Sn(SeO₃)₂ (tin(IV) selenite) (#205)
functional: r2SCAN
maximum phonon frequency: 876 cm^-1
arithmetic mean of the phonon frequencies: 376 cm^-1
Debye characteristic temperature from the first moment of the phonon spectrum: 721 K
largest phonon band gap: 121 cm^-1
E_ZPE: 69.9 meV/atom
constant-volume specific heat (Cv, 298 K): 0.446 J/(g K)

Ag₆PdF₁₂ (#148)
functional: r2SCAN
remark: may be too low, without LO-TO splitting
maximum phonon frequency: 539 cm^-1

hexagonal lanthanum hydroxide
functional: r2SCAN
maximum phonon frequency: 3799 cm^-1
highest zone-center longitudinal optical phonon frequency: 3799 cm^-1
arithmetic mean of the phonon frequencies: 837 cm^-1
Debye characteristic temperature from the first moment of the phonon spectrum: 1605 K
largest phonon band gap: 3052 cm^-1
E_ZPE: 155.6 meV/atom

Y₅Ru₂O₁₂ (#12)
functional: r2SCAN
maximum phonon frequency: 737 cm^-1
arithmetic mean of the phonon frequencies: 349 cm^-1
Debye characteristic temperature from the first moment of the phonon spectrum: 669 K
largest phonon band gap: 0 cm^-1
E_ZPE: 64.9 meV/atom
constant-volume specific heat (Cv, 298 K): 0.439 J/(g K)

Ca₅Si₂N₆ (#15)
functional: r2SCAN
maximum phonon frequency: 945 cm^-1
highest zone-center longitudinal optical phonon frequency: 945 cm^-1
arithmetic mean of the phonon frequencies: 390 cm^-1
Debye characteristic temperature from the first moment of the phonon spectrum: 748 K
largest phonon band gap: 36 cm^-1
E_ZPE: 72.5 meV/atom

Li2TeO4 (P4122)
functional: r2SCAN
maximum phonon frequency: 820 cm^-1
highest zone-center longitudinal optical phonon frequency: 820 cm^-1
arithmetic mean of the phonon frequencies: 407 cm^-1
Debye characteristic temperature from the first moment of the phonon spectrum: 781 K
largest phonon band gap: 34 cm^-1
E_ZPE: 75.7 meV/atom

K3Y2ScS6 (C2/m)
functional: r²SCAN+rVV10
maximum phonon frequency: 342 cm^-1
highest zone-center longitudinal optical phonon frequency: 342 cm^-1
arithmetic mean of the phonon frequencies: 187 cm^-1
Debye characteristic temperature from the first moment of the phonon spectrum: 359 K
largest phonon band gap: 0 cm^-1
E_ZPE: 34.8 meV/atom

Ca₂LaInSe₄ (#10)
functional: r²SCAN+rVV10
remark: may be too low, without LO-TO splitting
maximum phonon frequency: 243 cm^-1

K₃PtH₅ (#127)
functional: r2SCAN
maximum phonon frequency: 2122 cm^-1
arithmetic mean of the phonon frequencies: 585 cm^-1
Debye characteristic temperature from the first moment of the phonon spectrum: 1122 K
largest phonon band gap: 886 cm^-1
E_ZPE: 108.8 meV/atom
constant-volume specific heat (Cv, 298 K): 0.452 J/(g K)

La₂FeGeO₆ (#2)
functional: r²SCAN+U
maximum phonon frequency: 701 cm^-1
arithmetic mean of the phonon frequencies: 314 cm^-1
Debye characteristic temperature from the first moment of the phonon spectrum: 603 K
largest phonon band gap: 16 cm^-1
E_ZPE: 58.4 meV/atom
constant-volume specific heat (Cv, 298 K): 0.400 J/(g K)

ordered GeTe₀.₈Se₀.₂ (#12)
functional: r²SCAN+rVV10
remark: has imaginary modes; may be too low, without LO-TO splitting
maximum phonon frequency: 186 cm^-1

MgTiO₃ (magnesium titanate) (#2)
functional: r2SCAN
maximum phonon frequency: 930 cm^-1
highest zone-center longitudinal optical phonon frequency: 930 cm^-1
arithmetic mean of the phonon frequencies: 410 cm^-1
Debye characteristic temperature from the first moment of the phonon spectrum: 786 K
largest phonon band gap: 0 cm^-1
E_ZPE: 76.2 meV/atom
measured: MgTiO3 (R-3): Debye temperature = 687 K (from elastic constants, from the density and sound velocities measured by Liebermann)

BaSr₂Ge₃O₉ (#2)
functional: r2SCAN
maximum phonon frequency: 856 cm^-1
highest zone-center longitudinal optical phonon frequency: 853 cm^-1
arithmetic mean of the phonon frequencies: 345 cm^-1
Debye characteristic temperature from the first moment of the phonon spectrum: 661 K
largest phonon band gap: 116 cm^-1
E_ZPE: 64.1 meV/atom

SrScIrO₆ (#149)
functional: r2SCAN
remark: may be too low, without LO-TO splitting
maximum phonon frequency: 735 cm^-1

RbBi2 (Fd-3m)
functional: r²SCAN+rVV10
maximum phonon frequency: 88 cm^-1
arithmetic mean of the phonon frequencies: 61 cm^-1
Debye characteristic temperature from the first moment of the phonon spectrum: 117 K
largest phonon band gap: 0 cm^-1
E_ZPE: 11.3 meV/atom
constant-volume specific heat (Cv, 298 K): 0.147 J/(g K)
measured: Debye temperature = 127 K (single crystal, calorimetric, low-temperature specific heat)

Ba3RuO6 (P21/c)
functional: r2SCAN
remark: has imaginary modes; may be too low, without LO-TO splitting
maximum phonon frequency: 703 cm^-1